{"formula": "RbPb2Br5", "sg": "I4/mcm", "xc": "HSE06", "formation enthalpy [eV/atom]": -1.25}
{"formula": "CdCl2-type nickel diiodide", "sg": "#166", "xc": "r2SCAN", "formation enthalpy [eV/atom]": -0.34, "observed": "formation enthalpy -22.4 kcal/mol, or -0.324 eV/atom (298 K)"}
{"formula": "Ga₃Nd₃Ge₂O₁₀S₃", "sg": "#190", "xc": "rVV10", "formation enthalpy [eV/atom]": -2.23}
{"formula": "Sn₂ZnNa₂S₆", "sg": "#43", "xc": "HSE06", "formation enthalpy [eV/atom]": -0.81}
{"formula": "full-Heusler SnNbNi₂", "xc": "r²SCAN+rVV10", "formation enthalpy [eV/atom]": -0.22}
{"formula": "InKS₂", "sg": "#15", "xc": "HSE06+D3", "formation enthalpy [eV/atom]": -1.13}
{"formula": "Sm2O3", "sg": "C2/m", "xc": "MS2", "formation enthalpy [eV/atom]": -3.47, "observed": "formation enthalpy -1815 kJ/mol (B-type (monoclinic), 298.15 K, combustion calorimetry)"}
{"formula": "Ca₂N (calcium subnitride)", "sg": "#166", "xc": "revPBE+D3", "formation enthalpy [eV/atom]": -0.81}
{"formula": "yellow-phase cesium tin triiodide", "sg": "#62", "xc": "B3LYP", "formation enthalpy [eV/atom]": -1.07}
{"formula": "α-MoSi2", "sg": "I4/mmm", "xc": "vdW-DF2", "formation enthalpy [eV/atom]": -0.04, "observed": "formation enthalpy -31 kcal/mol (298 K)"}
{"formula": "Ni2TiAl", "sg": "Fm-3m", "xc": "revTPSS", "formation enthalpy [eV/atom]": -0.61}
{"formula": "rock-salt sodium fluoride", "sg": "#225", "xc": "BEEF-vdW", "formation enthalpy [eV/atom]": -2.87, "observed": "formation enthalpy -573.6 kJ/mol (villiaumite, 298 K)"}
{"formula": "Pd2ZrIn", "sg": "Fm-3m", "xc": "revPBE+D3", "formation enthalpy [eV/atom]": -0.72}
{"formula": "AgNbO₃ (silver niobium oxide)", "sg": "#57", "xc": "vdW-DF2", "formation enthalpy [eV/atom]": -2.19}
{"formula": "InCl₃ (indium trichloride)", "sg": "#12", "xc": "HSE06+D3", "formation enthalpy [eV/atom]": -1.34, "observed": "formation enthalpy -128.5 kcal/mol (298 K)"}
{"formula": "monoclinic aluminium molybdate", "xc": "PBE+D3", "remark": "D3 may have made this false", "formation enthalpy [eV/atom]": -2.29}
{"formula": "manganese aluminum oxide spinel", "xc": "revTPSS", "formation enthalpy [eV/atom]": -2.62, "observed": "formation enthalpy -2100 kJ/mol (298 K)"}
{"formula": "B2 IrAl", "sg": "Pm-3m", "xc": "PBE", "formation enthalpy [eV/atom]": -0.94, "observed": "formation enthalpy -185.5 kJ/mol (powder, direct synthesis calorimetry)"}
{"formula": "ScAg2", "sg": "I4/mmm", "xc": "revTPSS", "formation enthalpy [eV/atom]": -0.31}
{"formula": "K₂ReH₉ (potassium nonahydridorhenate(VII))", "sg": "#189", "xc": "HSEsol", "formation enthalpy [eV/atom]": -0.35}
{"formula": "TeCl₄ (tellurium(IV) chloride)", "sg": "#15", "xc": "rVV10", "formation enthalpy [eV/atom]": -0.78, "observed": "formation enthalpy -78 kcal/mol, or -0.676 eV/atom (298 K)"}
{"formula": "TaCl₅ (tantalum(V) chloride)", "sg": "#12", "xc": "PET-OMATPES (a learned potential that was trained on r²SCAN), at its own relaxed structure and not DFT's", "formation enthalpy [eV/atom]": -1.58, "observed": "formation enthalpy -205.2 kcal/mol (298 K)"}
{"formula": "CsPbI2Br", "sg": "Pnma", "xc": "r²SCAN+rVV10", "formation enthalpy [eV/atom]": -1.27}
{"formula": "rock-salt tin monotelluride", "sg": "#225", "xc": "revPBE", "formation enthalpy [eV/atom]": -0.28, "observed": "formation enthalpy -61.2 kJ/mol (NaCl structure (B1), 298 K)"}